Computed values

Calculations on orthorhombic Sc2CrSbO8 (Cmmm) with DFT-HSE06 yield a calculated largest gap near EF of 1.583 eV, a calculated gap between the highest occupied and lowest unoccupied levels of 1.583 eV and a maximum atom-resolved spin moment of 1.111 Bohr magnetons.
Calculations on the neutral point defect V_O (next to 4 Y) in cubic Y2Ni2O7 (Fd-3m) (cell size N_atoms = 44) with optPBE-vdW (remark: doubtful: the moment doesn't fit the electron count, so bands are partly filled on this k-mesh) yield a calculated largest gap near EF of 0.420 eV and a calculated gap between the highest occupied and lowest unoccupied levels of 0.000 eV.
With HISS, we obtain for the point defect Ru_Fe in orthorhombic Ac2FeN3 (Immm) (substituted fraction x = 1/6) a calculated largest gap near EF of 1.014 eV, a calculated gap between the highest occupied and lowest unoccupied levels of 1.014 eV, a total spin moment ms of the cell of 2 Bohr magnetons and a maximum atom-resolved spin moment of 2.787 Bohr magnetons.
Calculations on trigonal Hf3Zr2S9Se (P3m1) with HSE06+D3(BJ) yield a calculated largest gap near EF of 1.209 eV and a calculated gap between the highest occupied and lowest unoccupied levels of 1.209 eV.
With HSE06@PBE, we obtain for pyrite-type MgSe2 (Pa-3) a calculated largest gap near EF of 2.591 eV and a calculated gap between the highest occupied and lowest unoccupied levels of 2.591 eV.
With HSE12, we obtain for alpha-NiMoO4 a calculated largest gap near EF of 4.821 eV, a calculated gap between the highest occupied and lowest unoccupied levels of 4.821 eV and a maximum atom-resolved spin moment of 1.771 Bohr magnetons. As measured, it has an optical gap of 2.81 eV (powder, UV-Vis diffuse reflectance) and an ordered moment of 1.45 μB (for Ni, 1.5 K, neutron powder diffraction).
With DFT-HSE06, we obtain for the neutral point defect V_Ti in orthorhombic Ba3Ti2SnO9 (Cmm2) (cell size N_atoms = 30) a calculated largest gap near EF of 2.376 eV, a calculated gap between the highest occupied and lowest unoccupied levels of 1.204 eV, a total spin moment ms of the cell of 4 Bohr magnetons and a maximum atom-resolved spin moment of 0.763 Bohr magnetons.
Calculations on BaCuO6I (P312) with DFT-PBEsol yield a calculated largest gap near EF of 2.260 eV and a calculated gap between the highest occupied and lowest unoccupied levels of 0.403 eV.
With DFT-r2SCAN, we obtain for the point defect Ga_Hg in tetragonal MgCd2HgTe4 (I-42m) (substituted fraction x = 1/4) (remark: doubtful) a calculated largest gap near EF of 0.943 eV.
Calculations on the neutral point defect Zn_Mg (next to 4 S) in monoclinic Mg3Zn3S5Se (Cm) (cell size N_atoms = 36) with DFT-HSE06 yield a calculated largest gap near EF of 3.527 eV and a calculated gap between the highest occupied and lowest unoccupied levels of 3.527 eV.
Calculations on In substituting for Cd (next to 1 S and 3 Se) in Mg2Cd2S3Se (P3m1) (1 in 8) with DFT-HSE06 yield a calculated largest gap near EF of 1.750 eV and a calculated gap between the highest occupied and lowest unoccupied levels of 0.000 eV.
With vdW-DF2, we obtain for the point defect Cl_F (site 1 of 3) in monoclinic CuZnF5 (C2/c) (substituted fraction x = 1/20) (remark: not the ground state; doubtful: the moment doesn't fit the electron count, so bands are partly filled on this k-mesh) a calculated largest gap near EF of 3.208 eV and a calculated gap between the highest occupied and lowest unoccupied levels of 0.000 eV.
With optB88-vdW, we obtain for orthorhombic ZnSiO3 (Ibam) a calculated largest gap near EF of 3.469 eV and a calculated gap between the highest occupied and lowest unoccupied levels of 3.469 eV.
With evGW@r2SCAN, we obtain for Sb substituting for Te (site 2 of 2) in Ba4SeTe3 (Pmmm) (1 in 12) (remark: doubtful) a calculated largest gap near EF of 1.238 eV and a calculated gap between the highest occupied and lowest unoccupied levels of 1.238 eV.
With DFT-HSE06, we obtain for the neutral point defect Te_i in monoclinic Ge7S2SeTe4 (Cm) (cell size N_atoms = 42) a calculated largest gap near EF of 0.283 eV and a calculated gap between the highest occupied and lowest unoccupied levels of 0.000 eV.
With DFT-PBEsol, we obtain for tetragonal GaAl5As6 (P-4m2) a calculated largest gap near EF of 1.326 eV and a calculated gap between the highest occupied and lowest unoccupied levels of 1.326 eV.
With DFT-HSE06, we obtain for monoclinic ordered Sn0.0625Ge0.0625Si0.875 (Cm) a calculated largest gap near EF of 0.328 eV and a calculated gap between the highest occupied and lowest unoccupied levels of 0.328 eV.
Calculations on tetragonal NaAg2PS4 (I-42m) with DFT-HSE06 yield a calculated largest gap near EF of 2.748 eV and a calculated gap between the highest occupied and lowest unoccupied levels of 2.748 eV.
With PBEsol+D3, we obtain for the neutral point defect V_S (next to 4 Zn) in monoclinic Mg2CdZn3S6 (Cm) (cell size N_atoms = 24) a calculated largest gap near EF of 1.617 eV and a calculated gap between the highest occupied and lowest unoccupied levels of 1.617 eV.
With DD-RSH-CAM, we obtain for the neutral point defect Sb_P (site 1 of 4) in monoclinic Ga6P4AsSb (Pm) (cell size N_atoms = 24) a calculated largest gap near EF of 1.020 eV and a calculated gap between the highest occupied and lowest unoccupied levels of 1.020 eV.
With DFT-HSE06, we obtain for W substituting for Cr in KLiCrO4 (I-4) (1 in 4) a calculated largest gap near EF of 4.665 eV and a calculated gap between the highest occupied and lowest unoccupied levels of 4.665 eV.
With LC-ωPBE, we obtain for Ga8PAs4Sb3 (R3m) a calculated largest gap near EF of 4.297 eV and a calculated gap between the highest occupied and lowest unoccupied levels of 4.297 eV.
Calculations on Zn6SSe2Te3 (P3m1) with DFT-PBEsol yield a calculated largest gap near EF of 0.442 eV and a calculated gap between the highest occupied and lowest unoccupied levels of 0.442 eV.
With r2SCAN+rVV10, we obtain for WO3 (Pm-3m) a calculated largest gap near EF of 0.793 eV and a calculated gap between the highest occupied and lowest unoccupied levels of 0.793 eV. In experiments on WO3 (P21/c), the band gap is 2.75 eV.
With DFT-HSE06, we obtain for the point defect Zn_Al (site 4 of 5) in trigonal GaAl5P5As (P3m1) (substituted fraction x = 1/20) a calculated largest gap near EF of 1.965 eV and a calculated gap between the highest occupied and lowest unoccupied levels of 0.000 eV.
Calculations on Al substituting for Mo in a sheet of MoTe2 (1 in 12) with DFT-HSE06 (remark: doubtful) yield a calculated largest gap near EF of 0.831 eV and a calculated gap between the highest occupied and lowest unoccupied levels of 0.831 eV.
Calculations on the neutral point defect O_i in rhombohedral ThFeH6 (R-3m) (cell size N_atoms = 32) with mBJ yield a calculated largest gap near EF of 2.113 eV and a calculated gap between the highest occupied and lowest unoccupied levels of 2.113 eV.
With DFT-r2SCAN, we obtain for the neutral point defect V_O (site 2 of 3) in johachidolite CaAlB3O7 (cell size N_atoms = 48) a calculated largest gap near EF of 3.773 eV and a calculated gap between the highest occupied and lowest unoccupied levels of 3.773 eV.
With DFT-HSE06, we obtain for the neutral point defect V_N (site 1 of 4) in trigonal InB3N4 (P3m1) (cell size N_atoms = 32) a calculated largest gap near EF of 1.625 eV and a calculated gap between the highest occupied and lowest unoccupied levels of 0.000 eV.
With SOGGA, we obtain for the point defect P_Te (next to 3 Cd and 1 Zn) in monoclinic CdZn4Se2Te3 (Cm) (substituted fraction x = 1/9) (remark: doubtful) a calculated largest gap near EF of 0.210 eV.
Calculations on ScIn6GaN8 (Pm) with DFT-HSE06 yield a calculated largest gap near EF of 1.313 eV and a calculated gap between the highest occupied and lowest unoccupied levels of 1.313 eV.
With HSE06+D3(BJ), we obtain for I substituting for At in BiSAt (P21/m) (1 in 8) a calculated largest gap near EF of 1.941 eV and a calculated gap between the highest occupied and lowest unoccupied levels of 1.941 eV.